r2SCAN+rVV10 gives CrPS2 [No. 12] a net spin moment of 0.00 μB/atom. DFT (PBEsol) gives Pd5AgP [P4/mmm] a volume per atom of 15.0 A^3/atom. r2SCAN meta-GGA gives BiInSe2 [No. 8] a calculated density of 6.980 g/cm³, a mean NN distance of 2.930 Å, a unit-cell parameter a of 15.02 Å, a b of 8.657 Å, a length of lattice vector c of 7.489 Å and a β (conventional cell) of 109.6 °. r2SCAN meta-GGA gives Cd4Zn2Se5Te [P3m1] an E_form of -0.70 eV atom⁻¹. r2SCAN meta-GGA gives AgAu4SbSn2 [Pmm2] an E_form of 0.04 eV atom⁻¹. AM05 predicts that PdPtSi2 [No. 123] has a D(E) averaged from about 0.2 eV below to about 0.2 eV above E_F of 0.358 states/eV per atom and a Fermi velocity averaged over the Fermi surface of 8.658 10⁵ m/s. r2SCAN+D4 gives thiourea (CH4N2S) [No. 62] (at a pressure of 4.5 GPa) a volume per atom of 8.6 A^3/atom. As measured, CH4N2S (Pnma) at ambient pressure has a volume of 11.27 Å³/atom (diffraction). r2SCAN+rVV10 predicts that C4H10Br2CuN10 [No. 2] has a maximum atom-resolved spin moment of 0.580 μB. PET-OMAD-S (machine-learned potential) gives HgCd4Se2Te3 [No. 160] (at a pressure of 2 GPa) a volume per atom of 30.5 A^3/atom. SevenNet-0+D3(BJ) (machine-learned potential) predicts that Ni2TiZrSi2 [No. 160] (remark: without LO-TO splitting) has a top zone-centre optical mode of 347 1/cm. DFT (PBEsol) predicts that BaCdSn2O6 [R32] has a lowest q = 0 optical phonon frequency ν_opt (minus sign if imaginary) of -99.21 1/cm. r2SCAN+rVV10 predicts that Ta2NiCl12 [No. 2] (uniaxial strain ∥ [100]: -1.2%) has a maximum first-shell bond length around tantalum of 2.467 Å and a ⟨ε_⊥⟩ of 0.286 %. DFT (PBEsol) gives BiSnAg [No. 129] (remark: doubtful) a ΔE relative to the F-43m configuration of -5.543 meV/atom. HSE06+D3 gives YBr3 [No. 148] a unit-cell parameter a of 7.140 Å, a length of lattice vector c of 19.79 Å, a calculated density of 3.748 g/cm³ and a mean NN distance of 2.794 Å. In the lab, it shows a = 7.072, c = 19.15 Å (BiI3 type) and a density of 3.95 g/cm³ (FeCl3 type). DFT (PBEsol) predicts that AlNiAuMn [No. 47] (remark: not the ground state) has a calculated density of 10.50 g/cm³, a mean NN distance of 2.658 Å, a unit-cell parameter a of 3.751 Å, a b of 3.766 Å, a length of lattice vector c of 3.779 Å and a mean distance between the gold site and the 14 closest atoms of 2.818 Å. MACE-MPA-0 (machine-learned potential) predicts that Pb4BeS5 [No. 166] has an elastic constant C11 of -368.1 GPa, an elastic constant C12 of 482.9 GPa, an elastic constant C13 of 49.30 GPa, an elastic constant C33 of 94.38 GPa and an elastic constant C44 of -58.23 GPa. HSE06+D3 gives C7H4BrNS [No. 4] (at a pressure of 3 GPa) a theoretical lowest direct bandgap of 3.096 eV and a hole effective mass m_h* harmonically averaged over directions of 2.151 mₑ. N12 gives GaZnFe4 [No. 12] (moments aligned ↑↑↓) a D(E) averaged from about 0.4 eV below to about 0.4 eV above E_F of 1.008 states/eV per atom, a spin polarization P close to the Fermi level of 4.94 %, a maximum atom-resolved spin moment of 2.069 μB and a relative energy ΔE (FM start = 0) of 147.0 meV per Fe atom. r2SCAN meta-GGA gives SiGe [No. 156] a hole effective mass m_h* harmonically averaged over directions of 0.178 mₑ. HSEsol+SOC predicts that Cd4Sb2Te [I4/mmm] has a theoretical band gap of 0.00 eV. r2SCAN-L predicts that InAu6Sr2 [No. 225] (at a pressure of 2 GPa) has a theoretical band gap of 0.00 eV. SevenNet-0 (machine-learned potential) predicts that AgAuGeO2 [C2/c] (remark: doubtful: it relaxed to a cell whose proportions differ from the given one's by over 8%; without LO-TO splitting) has a top zone-centre optical mode of 497 1/cm. DD-r2SCANH gives C26H12S8 [No. 2] a theoretical band gap of 2.75 eV. HSE06 hybrid DFT gives FeLaO3 [No. 167] (remark: doubtful) a theoretical band gap of 1.19 eV. HSE06 hybrid DFT gives Zr2HfSe3Te3 [No. 156] a D(E) averaged from about 0.2 eV below to about 0.2 eV above E_F of 0.120 states/eV per atom. DFT (PBEsol) gives NaRb2SbO4 [No. 82] (remark: doubtful) a hole effective mass m_h* harmonically averaged over directions of 7.470 mₑ. r2SCAN meta-GGA predicts that Sn2Ta [No. 180] has a calculated density of 11.27 g/cm³, a mean NN distance of 2.916 Å, a unit-cell parameter a of 5.366 Å, a length of lattice vector c of 7.416 Å and a shortest distance between tin and a neighbouring atom of 2.916 Å. MACE-MPA-0 (machine-learned potential) gives Bi3O4Cl [No. 123] an elastic constant C44 of 7.04 GPa, a Poisson's ratio from the Hill-averaged bulk and shear moduli of 0.352, a polycrystalline longitudinal sound velocity of 3.385 km s⁻¹, a speed of sound (shear waves, polycrystal) of 1.619 km s⁻¹ and a θ_D from elastic constants of 206.2 K. GW (G0W0 from LDA) gives PbPdTi [No. 216] a theoretical band gap of 0.51 eV. r2SCAN meta-GGA gives TlY3 [No. 221] a unit-cell parameter a of 4.857 Å, a calculated density of 6.826 g/cm³, a mean NN distance of 3.435 Å, a minimum first-shell distance around Y of 3.435 Å and a maximum first-shell bond length around yttrium of 3.435 Å. SG4 gives Zr2HfS2Te4 [No. 8] a theoretical band gap of 0.00 eV. r2SCAN meta-GGA predicts that MgCdSTe [No. 119] (at a pressure of 6 GPa) has a relative change in volume ΔV/V_0 of -7.649 %.